* cubic zinc telluride: HSE06 computed band gap 2.23 eV; vs expt.: band gap = 2.26 eV
* TbGa3(BO3)4 [R32]: HSE06 (remark: 4f levels left out) computed band gap 6.74 eV
* Nb2VB6 [P6/mmm, no. 191]: r2SCAN computed band gap 0.00 eV
* CdAlSbS [R3m]: r²SCAN+rVV10 computed band gap 0.62 eV
* Ni3Ga7 [Im-3m]: HSE06 computed band gap 0.00 eV
* disodium selenate [P21/c, no. 14]: evGW0 computed band gap 5.04 eV
* BaZnAsF [P4/nmm, no. 129]: G0W0 with spin-orbit coupling computed band gap 1.20 eV
* caesium pentafluorotellurate(IV) [Pnma, no. 62]: HSE06 computed band gap 6.36 eV
* Zr7SiO16 [Imm2, no. 44], nonmagnetic calculation: r2SCAN computed band gap 3.62 eV
* defect chalcopyrite ZnGa2S4 [I-4]: r²SCANh computed band gap 3.59 eV
* TiNiGa [P-62m, no. 189]: r2SCAN computed band gap 0.00 eV
* Ca7Sn3N2 [Cmmm, no. 65]: r2SCAN computed band gap 0.00 eV
* Sr2TeCl2 [P-3m1, no. 164]: HSE06 computed band gap 3.87 eV
* Sm3GaO6 [Cmc21, no. 36]: HSE06 (remark: 4f levels left out) computed band gap 5.31 eV
* zinc diazide [P21/c, no. 14]: HSE06 computed band gap 4.91 eV
* Y2SO6 [P212121, no. 19]: r2SCAN computed band gap 4.23 eV
* ZnAlON [P3m1, no. 156]: r2SCAN computed band gap 2.84 eV
* BeAl2S4 [I-42m, no. 121]: HSE06 computed band gap 3.97 eV
* Ca2Ni3O8 [C2/m]: an optimally tuned hybrid computed band gap 2.14 eV
* Gd6TeO12 [R-3]: HSE06 computed band gap 4.47 eV
* Al17O21N3 [P1]: r²SCANh computed band gap 5.89 eV
* NaGaP [C2/m, no. 12]: HSE06 computed band gap 1.03 eV
* Ba2AuScO4 [P4/mmm, no. 123]: HSE06 computed band gap 3.04 eV
* YInTe2 [R-3m, no. 166]: HSE06 computed band gap 0.41 eV